crystal	space group	system	functional	remark	result	experiment
FeB2O4	C2/c, monoclinic	-	PBE+U	-	lattice constant a 9.693 Å; lattice constant b 5.706 Å; lattice constant c 4.480 Å; β of the conventional cell 108.9 °	-
Zr3TiC4	Pm-3m, cubic	-	GGA-PBEsol	-	energy of formation -0.86 eV/atom	-
KCo2Se2	I4/mmm, tetragonal	at 1.5 GPa	DFT-LDA	-	net moment 0.37 μB/atom	-
InGaAsSb	R3m, rhombohedral	-	r²SCAN+rVV10	-	calculated smallest direct gap 0.198 eV	-
hcp Pd	P63/mmc	-	WC+SOC	doubtful	mean Fermi velocity 2.279 10⁵ m/s	-
MgZnO2	R-3m, rhombohedral	-1% uniaxial strain along [0001]	HSE06@PBE	-	calculated band gap 4.53 eV	Mg0.5Zn0.5O (alloy): band gap 4.5 eV (film)
ScCu2InO4	P2/m, monoclinic	-1.5% uniaxial strain along [100]	GGA-PBEsol	-	lattice constant a 5.579 Å; lattice constant b 3.270 Å; lattice constant c 6.018 Å; density 5.563 g/cm³; mean distance to the nearest neighbour 1.901 Å; shortest distance from O to its first shell of neighbours 1.817 Å	-
Na3MnP2	Ibam, orthorhombic	-	GGA-PBE	-	net moment 0.00 μB/atom	-
In2Si2O7	C2/m	+2.25% biaxial strain in the (100) plane, other dimensions held	GGA-PBE	-	mean distance to the nearest neighbour 1.752 Å; shortest distance from In to its first shell of neighbours 2.187 Å; longest distance from In to its first shell of neighbours 2.311 Å	-
Ba3ZrSn2O9	P-3m1	-	SevenNet-l3i5 (machine-learned potential)	-	volume 14.9 Å³/atom	-
PdSeO3	-	nanosheet	WC	-	hole mass (harmonic mean over directions) 2.268 m_e	-
AgInCr4Se8	F-43m, cubic	-1.5% biaxial strain in the (111) plane	GGA-PBEsol	-	lattice constant a 10.59 Å; density 5.954 g/cm³; mean distance to the nearest neighbour 2.498 Å; shortest distance from Ag to its first shell of neighbours 2.537 Å; longest distance from Ag to its first shell of neighbours 2.541 Å; strain normal to the (111) plane 1.414 %	-
CrTi2HfN4	Pmmm	+1% biaxial strain in the (001) plane	GGA-PBEsol	-	density of states within about 0.2 eV of the Fermi level 0.394 states/eV per atom; spin polarisation near the Fermi level -5.61 %; largest spin moment on one atom 1.824 μB; energy relative to the unstrained cell 3.296 meV/atom; mean in-plane stress, positive in tension 5.630 GPa	-
Sr3Ge2As4	P2_1/c, monoclinic	+2% biaxial strain in the (001) plane	GGA-PBEsol	-	calculated band gap 0.67 eV	-
Mn2RhGa	P4/mmm, tetragonal	-	GGA-PBEsol	-	density 8.696 g/cm³; mean distance to the nearest neighbour 2.596 Å; lattice constant a 3.072 Å; lattice constant c 5.717 Å; mean distance from the Mn site to its 12 nearest neighbours 2.722 Å	-
wurtzite CdTe	P6_3mc, hexagonal	-	HSE06@PBE	-	calculated band gap 1.54 eV	CdTe (P63mc): band gap 1.47 eV (film, UV-Vis absorption)
NbMo2S3Se3	P3m1, trigonal	-	r²SCAN+D3(BJ)	-	energy of formation -0.96 eV/atom	-
SnSiSb2	P4/mmm, tetragonal	-	MACE-MPA-0 (machine-learned potential)	-	lowest optical phonon at the zone centre (negative if imaginary) 25.56 cm⁻¹	-
CrMoN2	P-3m1, trigonal	-3% biaxial strain in the (10-10) plane, other dimensions held	GGA-PBEsol	doubtful	density of states within about 0.2 eV of the Fermi level 0.618 states/eV per atom; mean Fermi velocity 4.618 10⁵ m/s	-
Ba2TiTaO6	P4/mmm, tetragonal	-	r²SCAN	doubtful: it includes the strain energy of another functional's geometry	energy of formation -3.35 eV/atom	-
Ag2ZnSiSe4	C2, monoclinic	I-4 order	HSE	-	calculated band gap 1.84 eV	-
umangite (Cu3Se2)	-	-1% biaxial strain in the (001) plane	r²SCAN	-	strain normal to the (001) plane 1.261 %	-
BAlSb2	P-4m2, tetragonal	-	PET-OMat-S (machine-learned potential)	-	volume 24.1 Å³/atom	-
HfNb2WN2	P4mm, tetragonal	-	PET-OMat-S (machine-learned potential)	-	elastic constant C44 55.59 GPa; Poisson's ratio (Hill average) 0.364; longitudinal speed of sound in a polycrystal 5.191 km/s; transverse speed of sound in a polycrystal 2.397 km/s; elastic Debye temperature 336.8 K	-